Cd2Sn2AsSb3 (C2) (-1.5% uniaxial strain along [100]) was studied in r2SCAN meta-GGA, where its a-axis length equals 14.00 angstrom, its cell parameter along the b axis equals 6.527 angstrom, its lattice parameter c equals 6.458 angstrom, its crystallographic density Dx equals 5.668 g/cm^3, its ⟨dNN⟩ equals 2.716 angstrom and its distance from tin to the closest atom in its first coordination shell equals 2.646 angstrom.
tetragonal Mg3Y2Lu intermetallic (No. 123) was studied in PBEsol+SOC, where its DOS near EF (about ±0.2 eV) equals 1.233 states/eV per atom.
Within DFT (PBEsol), SrPt2As2 (I4/mmm) (remark: without LO-TO splitting) is found to have a maximum zone-center phonon frequency (no LO-TO splitting) of 202 cm-1.
Within r2SCAN meta-GGA, BaCaSi4 (P-3m1) is found to have a ρλ along the c-axis of 47.18 10⁻¹⁶ Ω m².
Within PBEsol+DMFT, tetragonal Y4FeRuNi2 intermetallic (No. 139) is found to have a largest lasting magnetic moment of any d shell in the paramagnetic regime of 1.207 μ_B, a maximum equal-time d-shell moment of 2.048 μ_B and a quasiparticle mass enhancement of 1.677.
tetragonal Cu3SbTe4 (No. 121) was studied in r2SCAN meta-GGA, where its formation energy per atom equals -0.09 eV atom⁻¹.
BaSc2O2 (I4/mmm) was studied in r2SCAN-L, where its volume equals 24.4 Å3/atom.
Within MACE-MPA-0 (machine-learned potential), monoclinic ZnHg2CdTe2S2 (No. 8) is found to have a volume of 29.8 Å3/atom.
Within DFT (PBEsol), monoclinic hafnium nickel titanium silicide HfNiTi2Si4 (No. 6) (remark: without LO-TO splitting) is found to have a maximum zone-center phonon frequency (no LO-TO splitting) of 464 cm-1.
triclinic ZnMgSeS (No. 1) (biaxial ε∥ = +1.2%, (001) plane) was studied in r2SCAN meta-GGA, where its volume equals 22.5 Å3/atom.
chalcopyrite InCuS2 (No. 122) was studied in optB88-vdW (remark: doubtful: it includes the strain energy of another functional's geometry), where its formation energy per atom equals -0.62 eV atom⁻¹. Experimentally, it has a formation enthalpy of -222 kJ/mol, or -0.574 eV per atom (give or take 0.034, from 902 to 1,110 K, by Knudsen-cell mass spectrometry).
Within HISS+SOC, Ba2GaSbO6 (Fm-3m) is found to have a volume of 12.8 Å3/atom.
Within DFT (PBEsol), Cd4SnSSe4 (R3m) (on the lattice of Pb4SnSSe4) is found to have a ⟨dNN⟩ of 2.687 angstrom and a mean bond length between the Cd site and its 6 nearest neighbours of 3.052 angstrom.
rhombohedral Bi2Te3 (No. 166) (-3.6% [1-100] uniaxial strain) was studied in vdW-DF-C09 (remark: without LO-TO splitting), where its maximum zone-center phonon frequency (no LO-TO splitting) equals 149 cm-1. When unstrained Bi2Te3 (rhombohedral, R-3m) is measured, the highest zone-centre phonon is 133 cm⁻¹ (300 K, Raman).
monoclinic Hg3Cd3Se2S4 (No. 8) was studied in PET-OMAD-S (machine-learned potential), where its volume equals 26.1 Å3/atom.
VPd2Al (Fm-3m) was studied in SevenNet-0 (machine-learned potential) (remark: not the ground state), where its lowest Γ-point phonon frequency excluding acoustic modes (imaginary reported as negative) equals 67.91 cm-1.
Within DSH+SOC, Na2LiSbS4 (P-42m) is found to have a calculated band gap Eg of 6.07 eV.
Within DFT (PBEsol), monoclinic SnSr3Li4SiN6 (No. 8) (remark: without LO-TO splitting) is found to have a maximum zone-center phonon frequency (no LO-TO splitting) of 791 cm-1.
CdHgZn2Se4 (P-42m) was studied in vdW-DF2, where its volume equals 29.2 Å3/atom.
orthorhombic GeCu2O4 (No. 70) was studied in HSE06 hybrid DFT, where its a-axis length equals 5.561 angstrom, its lattice parameter c equals 9.913 angstrom, its crystallographic density Dx equals 5.715 g/cm^3, its ⟨dNN⟩ equals 1.816 angstrom, its distance from copper to the closest atom in its first coordination shell equals 1.939 angstrom and its distance from copper to the furthest atom in its first coordination sphere equals 1.939 angstrom.
Within DFT (PBEsol), monoclinic indium sulfide In2S3 (No. 12) (biaxial ε∥ = +1%, (001) plane) (remark: doubtful) is found to have an εs of 29.3. Experiment gives unstrained In2S3 (I41/amd) a static permittivity of 13.5.
Within DFT (PBEsol), W3Cu2Al3 (P3m1) is found to have a volume of 15.4 Å3/atom.
rhombohedral indium gallium antimonide InGa5Sb6 (No. 146) (biaxial ε∥ = -2%, (0001) plane) was studied in rMS-RPBEl, where its volume equals 29.5 Å3/atom.
Within r2SCAN meta-GGA, rhombohedral La2CaSiO6 (No. 148) (remark: without LO-TO splitting) is found to have a maximum zone-center phonon frequency (no LO-TO splitting) of 737 cm-1.